## LaFeSi (lanthanum iron silicide) (space group No. 129), biaxial ε∥ = -1.5%, (100) plane
DFT-r2SCAN results
volume per atom: 19.6 Å³ per atom

## CuCoSnSe4 (copper cobalt tin selenide) (space group No. 74), using the CuCoSnS4 cell parameters
BEEF-vdW results
D(E) averaged from about 0.4 eV below to about 0.4 eV above EF: 0.285 states/eV per atom

## C4H8N2S2 (space group No. 15), at 4 GPa
HSE06+D3 results
length of lattice vector a: 11.47 Å
cell parameter along the b axis: 4.538 Å
cell parameter along the c axis: 9.991 Å
calculated density: 1.922 g/cc
mean nearest-neighbor separation: 1.217 Å
shortest S–neighbor distance in the first coordination shell: 1.791 Å

## Zn2CrS4 (zinc chromium sulfide) (space group No. 39)
BEEF-vdW results
D(E) averaged from about 0.4 eV below to about 0.4 eV above EF: 0.300 states/eV per atom
spin polarization near EF: 97.59 %
maximum atom-resolved spin moment: 2.106 μB

## MgGa intermetallic (space group No. 12)
DFT-HSE06 results
theoretical Eg: 0.00 eV

## LaAlSe2 (space group Cm), at 1.5 GPa
AM05 results
volume per atom: 23.5 Å³ per atom

## C18H12AgS12 (space group No. 2)
rVV10 results
remark: without LO-TO splitting
ω_max(Γ): 3016 cm⁻¹

## LaCoNiGa5 intermetallic (space group No. 12)
HSE12 results
D(E) averaged from about 0.4 eV below to about 0.4 eV above EF: 0.266 states/eV per atom

## Rh2Pt2Cu3 intermetallic (space group No. 12)
PET-OMat-S (machine-learned potential) results
remark: without LO-TO splitting
ω_max(Γ): 228 cm⁻¹

## CS2 (space group P42/mnm), at 2 GPa
HSE06+D3 results
volume per atom: 23.4 Å³ per atom

## Hf2Mn3Ir intermetallic (space group No. 166), up-up-down magnetic order
DFT (LDA) results
remark: doubtful: it includes the strain energy of another functional's geometry
energy relative to the ferromagnetically initialized state: 20.00 meV per Mn atom

## SrF2 (space group P4/nmm)
DFT-r2SCAN results
volume per atom: 15.0 Å³ per atom
experiment: SrF2 (Fm-3m): volume = 16.26 Å³/atom (diffraction)